{"formula": "C2NbSi", "sg": "P63mc", "xc": "PET-OMAD-S (machine-learned potential)", "volume [Å³/atom]": 12.2}
{"formula": "AlN5Sc3Y", "sg": "R3m", "xc": "MACE-MPA-0 (machine-learned potential)", "lowest optical phonon at the zone centre (negative if imaginary) [cm⁻¹]": 111.6}
{"formula": "Cr3AgN", "sg": "P-4m2", "xc": "PBE", "density of states within about 0.4 eV of the Fermi level [states/eV per atom]": 0.754, "largest spin moment on one atom [μB]": 2.199}
{"formula": "diamond (C)", "xc": "SevenNet-l3i5 (machine-learned potential)", "volume [Å³/atom]": 5.7, "lab value": "volume = 5.67 Å³/atom (313 K, diffraction)"}
{"formula": "AgCoNi", "sg": "P3m1", "xc": "vdW-DF-cx", "remark": "doubtful", "density of states within about 0.4 eV of the Fermi level [states/eV per atom]": 1.127, "largest spin moment on one atom [μB]": 1.704}
{"formula": "TaZrN2", "sg": "P-6", "xc": "PBE", "density of states within about 0.4 eV of the Fermi level [states/eV per atom]": 0.367}
{"formula": "FeO6RuSb2", "sg": "R3", "xc": "CHGNet 0.3.0 (machine-learned potential)", "remark": "without LO-TO splitting", "highest zone-center phonon frequency [cm-1]": 557}
{"formula": "Cd3S2Se", "sg": "P-3m1", "xc": "r²SCAN", "elastic constant C33 [GPa]": 124.7, "elastic constant C44 [GPa]": 38.03, "Poisson's ratio (Hill average)": 0.296, "longitudinal speed of sound in a polycrystal [km/s]": 4.495, "transverse speed of sound in a polycrystal [km/s]": 2.419, "elastic Debye temperature [K]": 290.7}
{"formula": "Li2O6SnW", "sg": "P4/m", "xc": "HSE06", "computed band gap [eV]": 3.41}
{"formula": "HfPI", "sg": "P3m1", "xc": "LDA", "remark": "without LO-TO splitting", "highest zone-center phonon frequency [cm-1]": 311}
{"formula": "IK", "sg": "Fm-3m", "case": "uniaxial strain ε = -1.5% along [110]", "xc": "PBEsol+D3(BJ)", "energy relative to the unstrained cell [meV/atom]": 0.323, "uniaxial stress, positive in tension [GPa]": -0.165}
{"formula": "half-Heusler TiNiGe", "sg": "F-43m", "xc": "PBEsol", "lattice constant a [Å]": 5.592, "density [g/cm³]": 6.808, "mean distance to the nearest neighbour [Å]": 2.421, "lab value": "TiNiGe (NiTiSi type, Pnma): density = 7.11 g/cm³ (293 K, X-ray density, X-ray diffraction)"}
{"formula": "ZrGeSiO6", "sg": "P2", "xc": "PBEsol", "formation energy [eV/atom]": -2.43}
{"formula": "cubic perovskite BaO3Ti", "case": "uniaxial strain ε = -2.4% along [110]", "xc": "rigid-ion Morse (force field)", "energy relative to the unstrained cell [meV/atom]": 5.681, "uniaxial stress, positive in tension [GPa]": -6.023}
{"formula": "Ba2O6SZn", "sg": "Fm-3m", "xc": "PBE", "remark": "without LO-TO splitting", "highest zone-center phonon frequency [cm-1]": 606}
{"formula": "HgGeTe2", "case": "sheet, +2.4% biaxial strain in its plane", "xc": "PW91", "computed smallest direct gap [eV]": 0.373}